First-principles data

CuSbAs<sub>2</sub> (I-42d, #122) by HSE06+D3 => enthalpy of formation 0.12 eV per atom
Ga<sub>3</sub>In<sub>2</sub>Y<sub>3</sub>O<sub>12</sub> (Ia-3d, #230) by HSE06 hybrid DFT => enthalpy of formation -2.58 eV per atom
Nb<sub>8</sub>Sn<sub>7</sub>CaO<sub>28</sub> (C2, #5) by r2SCANh => enthalpy of formation -2.37 eV per atom
Tb<sub>2</sub>C<sub>3</sub>N<sub>6</sub> (C2/m, #12) by r2SCAN meta-GGA => enthalpy of formation -0.94 eV per atom
Al2CuAgTe4 (I-4, tetragonal) by r2SCAN+rVV10 => enthalpy of formation -0.39 eV per atom
spinel MoNa<sub>2</sub>O<sub>4</sub> by r2SCAN meta-GGA => enthalpy of formation -2.24 eV per atom; vs measured: formation enthalpy = -364 kcal/mol (298 K)
Tb<sub>3</sub>Si<sub>2</sub>S<sub>8</sub>I (C2/c, #15) by r2SCAN meta-GGA => enthalpy of formation -1.64 eV per atom
Ca<sub>3</sub>SO<sub>6</sub> (R-3, #148) by r2SCAN meta-GGA => enthalpy of formation -2.42 eV per atom
SrCoO3 (C2/m) by r2SCAN meta-GGA => enthalpy of formation -2.01 eV per atom
pyrochlore Zr<sub>2</sub>Y<sub>2</sub>O<sub>7</sub> by r2SCAN meta-GGA => enthalpy of formation -3.78 eV per atom; vs measured: Zr2Y2O7 (Fm-3m): formation enthalpy = -985.18 kcal/mol (298 K)
Rh<sub>3</sub>Sc (Pm-3m, #221) by r2SCAN meta-GGA => enthalpy of formation -0.65 eV per atom; vs measured: formation enthalpy = -206.8 kJ/mol (powder, direct synthesis calorimetry)
Ca2SF2 (P-3m1) by r2SCAN meta-GGA => enthalpy of formation -3.50 eV per atom